DFT results

formula	space group	system	method	remark	result	experimental value
MgLa2HfO6	C2/m	-	MS1	-	electron band mass 1.16 m_e	-
BaAgZn2	R3m	-	PET-OMAD-S (machine-learned potential)	without LO-TO splitting	highest-frequency Γ mode without LO–TO splitting 181 1/cm	-
CaP₄	P2₁/c	-	r²SCAN	-	average nearest-neighbor distance at the 6-coordinate Ca site 2.967 angstrom	-
TiRhBi	F-43m	-	PBEsol	-	mean atomic volume 19.8 Å3/atom	-
ZrHf₂S₂Se₄	C2	-	rVV10	-	cell length a 6.513 angstrom; length of lattice vector b 11.28 angstrom; c-axis lattice parameter 6.122 angstrom; theoretical density 6.115 g/cm³; average nearest-neighbor distance 2.628 angstrom; conventional-cell β 90.66 deg	-
Ba₂ZrSnO₆	Fm-3m	-	r²SCAN	doubtful: two programs disagree under PBEsol	lowest zone-center optical phonon frequency (negative if imaginary) 82.47 1/cm	-
Ca2Hg2SiGe	P-6m2	-	r²SCAN	-	elastic tensor component C33 58.75 GPa; elastic tensor component C44 27.92 GPa; Poisson's ratio (Voigt–Reuss–Hill average) 0.247; isotropic aggregate VP 3.790 km s⁻¹; polycrystalline shear wave velocity 2.196 km s⁻¹; elastic-constant Debye temperature TD 251.5 K	-
PbSc₂RuO₆	R3	+2% equibiaxial strain in (0001), other strain components zero	r²SCAN	without LO-TO splitting	highest-frequency Γ mode without LO–TO splitting 603 1/cm	-
SrLa₂TiO₆	C2/m	-	PBEsol	-	mean atomic volume 14.2 Å3/atom	-
ZrPd₂Au	I4/mmm	-	MACE-MPA-0 (machine-learned potential)	-	G_VRH 73.75 GPa; polycrystalline Young's modulus (Hill) 194.7 GPa; elastic tensor component C11 237.9 GPa; elastic tensor component C12 148.1 GPa; elastic tensor component C13 148.8 GPa; elastic tensor component C33 254.5 GPa	-
CuHg₂GaTeS₃	P1	-	PBEsol	-	G_VRH 21.99 GPa; polycrystalline Young's modulus (Hill) 59.11 GPa; highest zone-center phonon frequency of the computed cell 325.8 1/cm; ΔH_mix relative to CuHg₂GaTe₄ (I-4) and CuHg₂GaS₄ (I-4) 21.64 meV atom⁻¹; Poisson's ratio (Voigt–Reuss–Hill average) 0.344; isotropic aggregate VP 3.716 km s⁻¹	-
Sc₃FeRh₂	P4/mmm	-	vdW-DF2	-	net magnetization 0.00 μ_B/atom	-
ScKTe₂	R3m	-	SevenNet-0 (machine-learned potential)	without LO-TO splitting	highest-frequency Γ mode without LO–TO splitting 191 1/cm	-
delafossite CuAlO₂	R-3m	-	PET-MAD-S 1.6 (machine-learned potential)	-	orientation-averaged phonon thermal conductivity at 300 K 62.45 W m-1 K-1; κ_lat ⊥ c at 300 K 51.01 W m-1 K-1; κL along the c axis at 300 K 85.35 W m-1 K-1; isotropic average of the lattice thermal conductivity tensor at 300 K in the absence of isotopic disorder 63.57 W m-1 K-1	thermal conductivity = 3.5 W/(m K) (delafossite, 298 K, bulk material), thermal conductivity = 3.5 W/(m K) (delafossite, 298 K)
YZnSn₂	P4/nmm	-0.5% (001) biaxial strain	PBEsol	without LO-TO splitting	highest-frequency Γ mode without LO–TO splitting 189 1/cm	-
MgBeZn₄S₆	P3m1	-	r²SCAN	-	electron band mass 0.23 m_e	-
ordered SnS₀.₂Se₀.₈	C2/m	-	PET-MAD-S 1.6 (machine-learned potential)	-	bulk elastic modulus 51 GPa	-
Mg₂Pb₂SnS₅	R3m	uniaxially strained by -1.2% along [0001]	MACE-MPA-0 (machine-learned potential)	-	mean atomic volume 22.9 Å3/atom	-
ordered Cs₀.₅Rb₀.₅H₂N	Pm	cell parameters taken from CsKH₄N₂	PBEsol	-	average nearest-neighbor distance 1.515 angstrom; average nearest-neighbor distance at the 5-coordinate Rb site 2.969 angstrom	-
MgCd₂STe₂	I-4m2	-	PBEsol	-	hole eff. mass (directional harmonic avg.) 0.271 m_e; G_VRH 13.52 GPa; polycrystalline Young's modulus (Hill) 36.87 GPa; elastic tensor component C11 69.58 GPa; elastic tensor component C12 27.30 GPa	-
SnO₂	C2/m	-	TPSSh	-	mean atomic volume 14.3 Å3/atom	SnO2 (P42/mnm): volume = 11.91 Å³/atom (diffraction)
Hf₂CuIr	Fm-3m	-	LDA	-	near-Fermi-level density of states (DOS, window half-width ≈ 0.2 eV) 0.704 states/eV per atom	-
LiScSe₂	R-3m	-	PBEsol	-	polarization-averaged long-wavelength refractive index 2.925	-
PbSi₆C₇	I-4m2	-	GFN1-xTB (tight binding)	-	mean atomic volume 12.0 Å3/atom	-
BeCd₂S₂Se	Imm2	-	PET-MAD-S 1.6 (machine-learned potential)	without LO-TO splitting	highest-frequency Γ mode without LO–TO splitting 519 1/cm	-
Zr2AgGa	P4/mmm	-	PBEsol	-	elastic-constant Debye temperature TD 296.7 K	-
MnFeCo₆B₄	Amm2	-	r²SCAN	-	E_f -0.26 eV per atom	-
Ti₂CoIn	F-43m	-	LDA	-	near-Fermi-level density of states (DOS, window half-width ≈ 0.2 eV) 0.975 states/eV per atom; mean carrier speed at the Fermi energy 1.406 10⁵ m/s; spin polarization around the Fermi energy 82.27 %; largest on-site spin moment 1.105 μ_B	-
Sn₃Ge₂Pb	I-4m2	-	HSE06	-	lowest zone-center optical phonon frequency (negative if imaginary) 33.98 1/cm	-
ordered Sc₀.₇₅Al₀.₂₅N	Pm-3m	pressure: 6 GPa	TASK	doubtful: the differences between the cells may be largely numerical noise or rounding	calculated bandgap energy 1.17 eV	-
ZrSiC₂	P6₃mc	-	r²SCAN	-	hole eff. mass (directional harmonic avg.) 0.834 m_e	-
Ag2ZnCd	I-4m2	on the lattice of Ag2ZnIn	r²SCAN	-	average nearest-neighbor distance 2.925 angstrom; average nearest-neighbor distance at the 12-coordinate Cd site 2.931 angstrom	-